Fe7Ni3, (100) film, about 13 Å thick ({110} on the underlying cubic axes), with Ru for the outermost Fe; DFT-HSE06; net magnetization 2.21 Bohr magnetons per atom
D019 WIr$_3$; DFT-r2SCAN; near-Fermi-level density of states (DOS, window half-width ≈ 0.4 eV) 0.544 states/eV per atom
AlSb, B-for-Al substitution, 1 in 27; PET-OMat-S (machine-learned potential); substitutional energy 1.93 eV
zinc-blende ZnS (F-43m), Ag substituting for Zn, 1 in 27; DFT-r2SCAN (remark: doubtful); net spin magnetization integrated over the cell 0.250 μ_B; largest on-site spin moment 0.045 μ_B
Y$_6$Ge$_3$Se$_2$Te (C2/m, monoclinic), neutral Ge monovacancy (site 1 of 2), 36-atom cell, from the pure elements; DFT-HSE06 (remark: doubtful: it includes the strain energy of another functional's geometry); ΔE$_f$ 2.26 eV
Y$_3$FeAl$_3$Sn$_2$ (P$\bar{6}$2m, hexagonal); DFT-r2SCAN; unit-cell edge length a 7.228 angstrom; lattice parameter c 4.285 angstrom
Sc$_2$Zn$_3$Si (Fmmm, orthorhombic); PET-MAD-S 1.6 (machine-learned potential); V/N 16.8 Å³/atom
CdHgZnTe$_3$ (P3m1, trigonal), Cu-for-Cd substitution (site 2 of 2), 1 in 8; PBEsol+D3(BJ); theoretical gap between the highest occupied and lowest unoccupied levels 0.000 eV
NaAg$_3$ZrSe$_4$ (P$\bar{4}$3m, cubic), neutral Se monovacancy, 36-atom cell; DFT-HSE06; theoretical maximum bandgap in the neighbourhood of the Fermi energy 2.490 eV; theoretical gap between the highest occupied and lowest unoccupied levels 2.490 eV
Ti$_2$In$_2$N (R$\bar{3}$m, rhombohedral); AM05 (remark: doubtful: it includes the strain energy of another functional's geometry); heat of formation -0.97 eV/atom
Nb5V (C2/m), (010) surface, 6.8 Å film; DFT-HSE06 (remark: doubtful); near-Fermi-level density of states (DOS, window half-width ≈ 0.2 eV) 0.949 states/eV per atom
orthorhombic VIr; DFT-PBEsol; V/N 13.4 Å³/atom [experimental value: volume 13.67 Å³/atom (diffraction)]
CaIrO3-type MgGeO$_3$, Si-for-Mg substitution, 1 in 6; DFT-HSE06; theoretical maximum bandgap in the neighbourhood of the Fermi energy 2.656 eV; theoretical gap between the highest occupied and lowest unoccupied levels 1.645 eV [experimental value: undoped MgGeO3 (Pbca): optical gap 5.68 eV (polycrystal, 295 K, diffuse reflectance)]
TiRuO3 (R-3), neutral Ru vacancy, 40-atom cell; TASK; net spin magnetization integrated over the cell 2 μ_B; largest on-site spin moment 0.342 μ_B
K$_3$H$_2$GeNO$_3$ (P$\bar{1}$, triclinic), In-for-Ge substitution, 1 in 4; mBEEF (remark: doubtful: it includes the strain energy of another functional's geometry); substitutional energy 3.86 eV
BeZn$_5$S$_3$Se$_3$ (Cm, monoclinic), neutral Be self-interstitial, 36-atom cell, from the pure elements; DFT-HSE06; ΔE$_f$ 3.20 eV